Simulation summary

When ordered Al0.5In0.5B4P3Sb2 in Pm, #6 (uniaxially strained by +2% along [010], zero transverse strain) is calculated with GGA-PBEsol (remark: doubtful: the gap is so narrow that the bands may be crossed or inverted), the calculated smallest direct gap is 0.167 eV.
We ran r2SCAN0 on C6H8N2O2 in P21/c and found that its calculated smallest direct gap is 4.210 eV.
When ordered In0.5Ga0.25Al0.25O in I-4, #82 is calculated with HSE, the calculated smallest direct gap is 2.617 eV.
When Sr2CN2H2 in P-3m1, #164 is calculated with rMGGAC, the calculated smallest direct gap is 4.144 eV.
When cesium hexafluorostannate in Fm-3m, #225 is calculated with evGW@r2SCAN, the calculated smallest direct gap is 11.43 eV.
We ran GGA-PBEsol on ordered In0.25Al0.75P0.25Sb0.75 in Pmm2, #25 and found that its calculated smallest direct gap is 0.450 eV.
We ran LAK on La4SeS3O4 in Cm, #8 (P = 4 GPa) and found that its calculated smallest direct gap is 2.506 eV.
When Li3VTe4 in P-43m, #215 is calculated with B1WC, the calculated smallest direct gap is 2.142 eV.
We ran PBE0 on Ba3Al2O6 in I4/mmm, #139 and found that its calculated smallest direct gap is 3.778 eV.
When InBiSi2O7 in C2, #5 is calculated with B3PW91, the calculated smallest direct gap is 5.127 eV and the median energy of the optical transitions is 10.93 eV.
When Bi2SSe2 in C2/m, #12 (P = 0.5 GPa) is calculated with evGW@r2SCAN, the calculated smallest direct gap is 1.546 eV.
When TlGaSeTe in P-6m2, #187 is calculated with B3LYP, the calculated smallest direct gap is 0.369 eV.
We ran HSE on PdSiSe3 in C2/m, #12 (-1% strain applied along the [100] axis) and found that its calculated smallest direct gap is 2.083 eV.
We ran PBEsol+D3(BJ) on ordered BaAl0.5Ga0.5SnH in P3m1, #156 and found that its calculated smallest direct gap is 0.445 eV.
When C12H12N2Te2 in P-1, #2 (P = 1 GPa) is calculated with HSE06+D3(BJ) (remark: doubtful: the cell isn't fully relaxed), the calculated smallest direct gap is 2.068 eV and the hole mass (harmonic mean over directions) is 1.047 m_e.
We ran HSEsol on HfSnPtSe6 in R3, #146 (P = 1 GPa) and found that its calculated smallest direct gap is 1.707 eV.
We ran HSE on Mg2CdZnO4 in P3m1 (+1.2% biaxial strain in the (0001) plane) and found that its calculated smallest direct gap is 2.252 eV and its hole mass (harmonic mean over directions) is 1.206 m_e.
We ran GW (G₀W₀@HSE06) on Zr2N2O in I4/mmm, #139 ((100) in-plane biaxial strain of +1%) and found that its calculated smallest direct gap is 3.345 eV.
We ran MS1 on PdO2F2 in P-1, #2 (P = 1 GPa) and found that its calculated smallest direct gap is 1.502 eV.
When 4H-Ge in P63/mmc (+3% shear strain between [11-20] and [1-100]) is calculated with HSE, the calculated smallest direct gap is 0.390 eV and the median energy of the optical transitions is 3.771 eV.
We ran GW (G₀W₀@LDA) on cotunnite-type tin(II) chloride in Pnma, #62 and found that its calculated smallest direct gap is 3.963 eV. Measurements on it find a band gap of 3.9 eV (300 K, diffuse reflectance).
When ordered Rb0.8Cs0.2H in R-3m, #166 is calculated with DD-r2SCANH, the calculated smallest direct gap is 5.095 eV.
When bismuth(III) selenide in C2/m, #12 is calculated with HSE06+D3, the calculated smallest direct gap is 1.071 eV. Experiment gives Bi2Se3 (rhombohedral, R-3m) a band gap of 0.3 eV (single crystal).
We ran HSE on SrCo2Ga2 in Fddd, #70 and found that its calculated smallest direct gap is 0.303 eV.
We ran PBE0 on Ba4Bi2S in I4/mmm, #139 (P = 3 GPa) and found that its calculated smallest direct gap is 1.690 eV.
We ran LDA on YGeTaO6 in P312, #149 and found that its calculated smallest direct gap is 3.464 eV.
We ran HSE on Bi2OS2 in P21/c, #14 and found that its calculated smallest direct gap is 2.298 eV. In the lab, Bi2OS2 (tetragonal layered, CeOBiS2 type, P4/nmm) shows a band gap of 0.99 eV (powder, diffuse reflectance).
When CrInO4 in P-3m1, #164 (same cell size and shape as MoInO4) is calculated with GGA-PBEsol, the calculated smallest direct gap is 2.358 eV.
We ran HSE on Zn7S5SeTe in R3m, #160 (+1.5% strain applied along the [0001] axis) and found that its calculated smallest direct gap is 1.066 eV, its energy relative to the unstrained cell is 1.675 meV/atom and its uniaxial stress, positive in tension is 1.663 GPa.
We ran rSCAN on MgZnMo2O8 in P2 and found that its calculated smallest direct gap is 2.744 eV.
When Ba2OTe in P4/nmm, #129 ((001) in-plane biaxial strain of -1%) is calculated with rSCAN, the calculated smallest direct gap is 2.188 eV. When unstrained Ba2OTe (P4/nmm) is measured, the band gap is 2.93 eV (single crystal, optical absorption edge).
When C20H12N4S4 in C2/c, #15 is calculated with r²SCAN, the calculated smallest direct gap is 1.339 eV.